{"formula": "Fe2Ge3RhSc3", "sg": "Amm2", "xc": "r2SCAN", "3d-projected electron count per Sc site in the occupied bands": 1.9, "E_F-referenced center of mass of the occupied Sc 3d partial DOS [eV]": -2.04, "3d-projected electron count per Fe site in the occupied bands": 6.7, "E_F-referenced center of mass of the occupied Fe 3d partial DOS [eV]": -2.36, "4d-projected electron count per Rh site in the occupied bands": 8.4, "E_F-referenced center of mass of the occupied Rh 4d partial DOS [eV]": -2.62}
{"formula": "LaRb3Se6Tb2", "sg": "C2/m", "xc": "r2SCAN+rVV10", "volume per atom [Å³ per atom]": 31.4}
{"formula": "WMo2Cr", "sg": "P4/mmm", "xc": "r2SCAN", "NN Mo–Cr separation [Å]": 2.65, "NN W–Mo separation [Å]": 2.71}
{"formula": "B2CrFe3", "sg": "Fmm2", "xc": "r2SCAN", "imaginary part of the dielectric constant due to interband transitions at 3 eV": 17, "imaginary part of the dielectric constant due to interband transitions at 5 eV": 9.2}
{"formula": "MoO14Pr2Te4", "sg": "P-1", "xc": "r2SCAN", "m_h* along a [m₀]": 1.1, "hole effective mass m_h* at 16° from the b* axis [m₀]": 11, "m* of holes at 17° from the normal to (001) [m₀]": 20}
{"formula": "Ba3PaF10", "sg": "Cmcm", "xc": "r2SCAN", "5p-projected electron count per Ba site in the occupied bands": 5.9, "occupied Ba 5p band centre relative to the VBM [eV]": -13.72, "6d-projected electron count per Pa site in the occupied bands": 1.1, "occupied Pa 6d band centre relative to the VBM [eV]": -7.58, "5f-projected electron count per Pa site in the occupied bands": 1.6, "occupied Pa 5f band centre relative to the VBM [eV]": -2.63}
{"formula": "CuN2O6", "sg": "P-1", "xc": "r2SCAN+U+rVV10", "volume per atom [Å³ per atom]": 10.4, "observed": "CuN2O6 (Pmn21): volume = 12.92 Å³/atom (diffraction)"}
{"formula": "O6PtSrY2", "sg": "P2_1/c", "xc": "r2SCAN shifted to the HSE06 gap", "long-wavelength refractive index": 2.07, "high-frequency dielectric constant ε_∞": 4.30, "index of refraction at 589 nm": 2.13, "long-wavelength birefringence": 0.028, "Δn at 589 nm": 0.026, "reciprocal dispersive power": 29}
{"formula": "Al2Ni4Y3", "sg": "C2/m", "xc": "r2SCAN", "mean net atomic charge of Y from Bader analysis [e]": 1.57, "mean net atomic charge of Ni from Bader analysis [e]": -1.70, "mean net atomic charge of Al from Bader analysis [e]": 1.04}
{"formula": "FeNaO8Se2", "sg": "C2/m", "xc": "r2SCAN+U", "K_0 [GPa]": 40}
{"formula": "MgNiPtTi", "sg": "F-43m", "xc": "r2SCAN", "optical absorption per unit volume of a small spherical particle in water between 400 and 700 nm [μm²/μm³]": 14, "optical absorption per unit volume of a small spherical particle in water between 700 and 1350 nm [μm²/μm³]": 5.8}
{"formula": "Na2LiCuF6", "sg": "P21/c", "xc": "r2SCAN shifted to the HSE06 gap", "direct-transition absorption onset at α = 1 × 10⁴ cm⁻¹ [eV]": 4.25, "theoretical blueshift of the absorption onset from the bandgap [eV]": 0.07, "direct-transition absorption onset at α = 10 × 10⁴ cm⁻¹ [eV]": 4.84, "coefficient of direct absorption for 589 nm light [per μm]": 0.00, "ideal PCE at 0.5 μm absorber thickness (direct transitions only) [%]": 0.0}
{"formula": "Cl4CsPu", "sg": "P2_1/c", "xc": "r2SCAN+U", "mean net atomic charge of Cs from Bader analysis [e]": 0.90, "mean net atomic charge of Pu from Bader analysis [e]": 2.08, "mean net atomic charge of Cl from Bader analysis [e]": -0.74}
{"formula": "CeMgPd", "sg": "P-62m", "xc": "r2SCAN", "Ce 5d partial density of states at the Fermi level per eV per Ce atom": 1.26, "Ce 4f partial density of states at the Fermi level per eV per Ce atom": 0.73, "Pd 4d partial density of states at the Fermi level per eV per Pd atom": 0.11}
{"formula": "Y11Ni4Zn9", "sg": "Cmmm", "xc": "r2SCAN", "bulk resistivity times mean free path along the axis where the product is largest [×10⁻¹⁶ Ω m²]": 38.3}
{"formula": "Mg2Pd8V", "sg": "C2/m", "xc": "r2SCAN", "magnitude of the V quadrupole coupling constant [MHz]": 1.96, "highest V NQR frequency [MHz]": 0.401}